First-principles data

| Formula | Space group | System | Method | Remark | Volume [Å³/atom] | measured |
|---|---|---|---|---|---|---|
| Ca4H5F3 | P-43m | - | mBEEF | - | 14.0 | - |
| Ni5GeSi | P4/mmm | - | BLYP | - | 12.5 | - |
| Ba2ReH7 | Cm | (001) plane strained biaxially by +1.6% | r2SCAN | - | 14.7 | - |
| Ta3Nb3As3Sb2P | C2 | at a pressure of 6 GPa | r2SCAN | - | 17.8 | - |
| A15 tungsten | - | (001) plane strained biaxially by -1.5% | r2SCAN | - | 15.8 | unstrained W (Pm-3n): volume = 16.42 Å³/atom (diffraction) |
| LaGd2In | P4/mmm | - | HSE06 | not the ground state | 32.0 | - |
| TiSn3Se8 | P2/m | - | rVV10 | - | 25.9 | - |
| zinc-blende CdTe | F-43m | +1% uniaxial strain along [001] | r2SCAN | - | 35.3 | unstrained CdTe (F-43m): volume = 34.01 Å³/atom (diffraction) |